compound; symmetry; case; observed; theory; remark; result
Ba2YAgO4; P4/mmm; -; -; HSEsol; -; theoretical smallest direct gap 3.246 eV
HfV2SnS8; P2/m; -; -; DFT (LDA); -; "near-Fermi-level density of states (DOS, window half-width ≈ 0.4 eV) 0.566 states/eV per atom; spin polarization P close to the Fermi level 59.01 %; highest spin moment of any atom 1.072 μ_B"
Mo₃Mn₂; P4/mmm, no. 123; -; -; SevenNet-l3i5 (machine-learned potential); -; average volume per atom 13.8 Å3/atom
C₁₀H₁₀Cl₂CdN₆O₂; P1̄, no. 2; +1.2% biaxial strain in the (001) plane; -; r2SCAN+D3(BJ); -; average volume per atom 10.8 Å3/atom
BaVO₂H; P4/mmm, no. 123; -; -; DFT-PBEsol; -; magnetization M 0.37 μB per atom
AgCu₂Sn₄; R3̄m, no. 166; -; -; DFT-PBEsol; -; average volume per atom 20.9 Å3/atom
Mo₆SnPb; Pm3̄, no. 200; -; -; DFT-r2SCAN; -; average volume per atom 16.9 Å3/atom
In₂BiP; P4̄m2, no. 115; -; -; DFT-r2SCAN; -; "Hill shear modulus 21.68 GPa; Hill-averaged Young's modulus 56.59 GPa; single-crystal elastic constant C11 82.89 GPa; single-crystal elastic constant C12 24.46 GPa; single-crystal elastic constant C13 37.53 GPa; single-crystal elastic constant C33 71.02 GPa"
Zr₃Ru₂Pt; P4/mmm, no. 123; -; -; MACE-MPA-0 (machine-learned potential); -; minimum optical phonon frequency ω_min at the Γ point (imaginary modes negative) 52.98 cm-1
W₆Si₃C₂N; P2, no. 3; +1% biaxial strain in the (001) plane; -; DFT (LDA); -; near-Fermi-level density of states (DOS, window half-width ≈ 0.4 eV) 0.478 states/eV per atom
TiZrVS₆; P3m1, no. 156; on the lattice of HfZrVS6; -; DFT (LDA); -; highest spin moment of any atom 1.052 μ_B
Li₂HgSiS₃Se; Cm, no. 8; Cm order with 50% unlike pairs; -; SCAN0; doubtful: it includes the strain energy of another functional's geometry; relative energy vs. the Cm ordering with 67% heteroatomic pairs 5.923 meV/atom
In4Al3As4Sb3; R3m; -; -; PET-OMAD-S (machine-learned potential); -; "single-crystal elastic constant C44 22.06 GPa; ν (Hill average) 0.293; empirically predicted hardness HV 3.732 GPa; longitudinal acoustic velocity (polycrystalline average) 4.103 km s⁻¹; polycrystalline transverse sound velocity 2.220 km s⁻¹; θD from elastic constants 241.4 K"
NpAu₂Ge₂; I4/mmm, no. 139; -; -; MACE-MPA-0 (machine-learned potential); not the ground state; bulk modulus 92 GPa
C₁₄H₂₀CuF₁₂N₂O₂; P2/c, no. 13; at 1.5 GPa; C14H20CuF12N2O2 (P2/c) at ambient pressure: volume = 10.31 Å³/atom (295 K, diffraction); LDA+U; -; average volume per atom 7.9 Å3/atom
Fe₂Pt₇; P3̄1m, no. 162; +1% uniaxial strain along [0001]; -; MEAM (force field); -; average volume per atom 14.4 Å3/atom
Ta4VWMn2; P4/mmm; +2% biaxial strain in the (001) plane; -; DFT-r2SCAN; -; out-of-plane strain ε⊥ for the (001) orientation -1.604 %
TiMoP₂; P6₃/mmc, no. 194; -; -; PBEsol+DMFT; -; "max. long-lived d moment (PM state) 0.160 μ_B; highest instantaneous on-site magnetic moment of the d electrons 1.732 μ_B; QP mass enhancement 1.153"
ordered Mg₀.₂₅Cd₀.₇₅Te; I4̄2m, no. 121; +0.75% biaxial strain in the (110) plane; -; DFT-PBEsol; -; average volume per atom 34.3 Å3/atom
AgCu; P4/mmm, no. 123; -; -; DFT-r2SCAN; -; average volume per atom 14.4 Å3/atom
MgTi2O4; Fd-3m; -; -; GFN1-xTB (tight binding); -; average volume per atom 9.2 Å3/atom
Cs₂Na₂HfTe₄; C222, no. 21; -; -; DFT-PBEsol; without LO-TO splitting; top zone-centre optical mode 219 cm-1
Li3CrO8; I-42m; -; -; DFT-HSE06; -; theoretical band gap 3.24 eV
Hf₃Ni₄; I4/mmm, no. 139; -; -; DFT-PBEsol; -; minimum optical phonon frequency ω_min at the Γ point (imaginary modes negative) 55.45 cm-1
Zr₄Cu₃; I4/mmm, no. 139; -; -; SOGGA; -; near-Fermi-level density of states (DOS, window half-width ≈ 0.2 eV) 0.625 states/eV per atom
chalcopyrite CuBSe2; I-42d; at 6 GPa; -; DD-RSH-CAM; -; theoretical band gap 2.44 eV
PtCu₅Al₄; P3m1, no. 156; -; -; DFT-HSE06; doubtful; near-Fermi-level density of states (DOS, window half-width ≈ 0.2 eV) 0.342 states/eV per atom
C₂₈H₂₄N₂O₄Se₄; P1̄, no. 2; -; -; r2SCAN+rVV10; -; theoretical band gap 1.18 eV
VRuCoIn; P4mm, no. 99; -; -; DFT-PBEsol; -; ΔHf -0.12 eV atom⁻¹
Y₃ScGa₄O₁₂; Pm, no. 6; -; -; DFT-PBEsol; -; electron effective mass m* 0.49 m₀
HfTeSe₄; C2/m, no. 12; -; -; DFT (LDA); -; "mh* (harmonic average over directions) 0.159 m₀; Hill shear modulus 28.74 GPa; Hill-averaged Young's modulus 71.38 GPa; ν (Hill average) 0.242"
Cd₂OSe; I4̄2d, no. 122; -; -; DFT (LDA); -; theoretical band gap 0.00 eV